Simulation summary

Task: estimate the DFT (PBEsol) result for trigonal TiZr5N6 (P-3m1, #164).
Answer: theoretical energy gap 0.00 eV

Task: estimate the MN15 result for KInO2 (P63/mmc).
Answer: theoretical energy gap 5.27 eV

Q: What does DFT (PBEsol) give for monoclinic La3NOSe2 (C2/m, #12)?
A: The theoretical energy gap is 1.60 eV.

Task: estimate the DFT (PBEsol) result for trigonal CaBa2Sb2 (P-3m1, #164) (on the lattice of Ba2SrSb2).
Answer: theoretical energy gap 0.21 eV

Q: What does DFT-LDA give for orthorhombic Be2CdS2Se (Imm2, #44)?
A: The theoretical energy gap is 1.61 eV.

Task: estimate the HSE06 hybrid DFT result for tetragonal Al4NP2Sb (P-4m2, #115) (+0.8% biaxial strain in the (110) plane).
Answer: theoretical energy gap 0.77 eV

When unstrained Pb3Nb2O8 (phase not stated) is measured, the band gap is 2.72 eV.
Task: estimate the evGW0@r2SCAN result for Pb3Nb2O8 (R-3m) (on the lattice of Ba3Nb2O8).
Answer: theoretical energy gap 4.34 eV

Q: What does HSE06 hybrid DFT give for monoclinic Au2ThRb2Se4 (C2/m, #12) (on the lattice of Rb2ThAu2Te4)?
A: The theoretical energy gap is 1.82 eV.

Task: estimate the HSEsol result for rhombohedral RhCuSe2 (R-3m, #166).
Answer: theoretical energy gap 0.00 eV

Q: What does HSE06 hybrid DFT give for isoferroplatinum (Pt3Fe) (-1.6% biaxial strain in the (001) plane) (remark: not the ground state)?
A: The theoretical energy gap is 0.00 eV.

Q: What does optB88-vdW give for CGe4Si (P3m1)?
A: The theoretical energy gap is 0.00 eV.

Task: estimate the M06-SX result for cubic AlMn (Pm-3m, #221).
Answer: theoretical energy gap 0.00 eV

Q: What does MS1 give for tetragonal Ir4Nb (I4/m, #87)?
A: The theoretical energy gap is 0.00 eV.

Q: What does DFT (PBEsol) give for RbPbIrH6 (P3m1)?
A: The theoretical energy gap is 1.86 eV.

Task: estimate the rVV10 result for RbHgInBr6 (P312).
Answer: theoretical energy gap 1.98 eV

Task: estimate the HSE06 hybrid DFT result for monoclinic Al2GaYN4 (Cm, #8) (on the lattice of ScGaAl2N4).
Answer: theoretical energy gap 3.74 eV

Q: What does r2SCAN+D3(BJ) give for TiSn2Se6 (C2/m) (-3.6% uniaxial strain along [010], other dimensions held)?
A: The theoretical energy gap is 0.00 eV.

Task: estimate the HSE06 hybrid DFT result for Fr2KYCl6 (Fm-3m).
Answer: theoretical energy gap 6.31 eV

Task: estimate the r2SCAN meta-GGA result for tetragonal Al2GeSe (I-42d, #122).
Answer: theoretical energy gap 1.53 eV

Task: estimate the GW (G0W0 from HSE06) result for monoclinic B3PAsSb (Cm, #8).
Answer: theoretical energy gap 1.41 eV

Task: estimate the PBE0 result for rhombohedral ZnMgKBO3Br2 (R3, #146).
Answer: theoretical energy gap 6.27 eV

Q: What does r2SCAN+rVV10 give for rhombohedral Cd3Sn2SeTe4 (R-3m, #166) (on the lattice of Sn2Ge3SeTe4)?
A: The theoretical energy gap is 0.00 eV.

Measurements on unstrained CuSiO3 (dehydrated dioptase, R-3) find a band gap of 3.52 eV (powder, 300 K, UV-VIS reflectance).
Q: What does r2SCAN+D3(BJ) give for orthorhombic CuSiO3 (Pmma, #51) (-1% biaxial strain in the (001) plane) (remark: not the ground state)?
A: The theoretical energy gap is 1.35 eV.

Task: estimate the HSE06 hybrid DFT result for monoclinic NbTa2ZrSi2 (Cm, #8).
Answer: theoretical energy gap 0.00 eV

Q: What does DD-r2SCANH give for rhombohedral KB2NbO6 (R-3, #148)?
A: The theoretical energy gap is 5.83 eV.

Q: What does N12 give for Co3PdC (Pm-3m)?
A: The theoretical energy gap is 0.00 eV.

Q: What does DD-r2SCANH give for triclinic AlAg2BTeSe3 (P1, #1)?
A: The theoretical energy gap is 2.32 eV.

Experiment gives unstrained Pd (Fm-3m) a band gap of 0 eV (a metal, no gap).
Task: estimate the HISS result for cubic Pd (Fm-3m, #225) (-0.75% biaxial strain in the (111) plane).
Answer: theoretical energy gap 0.00 eV

Q: What does MN15-L give for tetragonal Ti3TaC2N2 (P4/mmm, #123) (on the lattice of HfTi3C2N2)?
A: The theoretical energy gap is 0.00 eV.

Q: What does HSE06 hybrid DFT give for rhombohedral Ca4N2HI (R-3m, #166)?
A: The theoretical energy gap is 3.03 eV.

Task: estimate the optB88-vdW result for tetragonal WGe2 (I4/mmm, #139).
Answer: theoretical energy gap 0.00 eV

Q: What does HSE06 hybrid DFT give for hexagonal AlAuTa (P-62m, #189)?
A: The theoretical energy gap is 0.00 eV.